formula	space group	system	functional	volume [Å³ per atom]	observed
rock-salt thorium monocarbide	-	nonmagnetic calculation	DFT-r2SCAN	19	-
Cu$_2$MgSnSe$_4$ (copper magnesium tin selenide)	I$\bar{4}$2m, no. 121	-	DFT-r2SCAN	24	-
cubic cesium calcium chloride	-	-	r2SCAN+rVV10	31	-
AgInSe2	R-3m	-	r2SCAN+rVV10	22	AgInSe2 (I-42d): volume = 27.27 Å³/atom (diffraction)
Pr2Si2O7	P21/c	-	DFT-HSE06	14	volume = 13.87 Å³/atom (diffraction)
Au$_2$Pd	C2/m, no. 12	-	r2SCAN+rVV10	16	-
Li2Mg3Ga8O16	Pm	no spin	DFT-r2SCAN	10	-
IrV$_{12}$Ge$_3$	Pmmm, no. 47	-	DFT-r2SCAN	13	-
MgYGe	P$\bar{6}$2m, no. 189	-	DFT-r2SCAN	22	-
KMo3Te3	P63/m	-	r2SCAN+rVV10	26	-
NaPt4S8	R-3m	-	DFT-r2SCAN	23	-
Ti3SnC4	Pm-3m	-	DFT-r2SCAN	11	-
SnMgY	P$\bar{6}$2m, no. 189	-	DFT-r2SCAN	25	-
Ti$_3$Te$_4$	C2/m, no. 12	-	DFT-r2SCAN	25	-
Zn$_3$Sr$_2$As$_2$O$_2$	I4/mmm, no. 139	-	r2SCAN+rVV10	17	-
Y$_2$Te$_5$	Cmcm, no. 63	-	r2SCAN+rVV10	30	-
TcSn$_{11}$Sr$_4$O$_{16}$	Pm, no. 6	-	DFT-r2SCAN	19	-
Mg2GaSbN4	Pc	-	DFT-r2SCAN	13	-
Sc$_{20}$Si$_4$NS$_{16}$	P$\bar{4}$, no. 81	nonmagnetic calculation	DFT-r2SCAN	18	-
ZnAlSbTe	P3m1	-	r2SCAN+rVV10	29	-
CaLaFeTiO6	P21	-	DFT-r2SCAN	12	-
InNi$_2$BiO$_6$	R3, no. 146	-	r2SCAN+rVV10	11	-
Ti4ZnN2	R-3m	-	DFT-r2SCAN	13	-
Ho2MgO4	Fd-3m	-	DFT-HSE06	14	-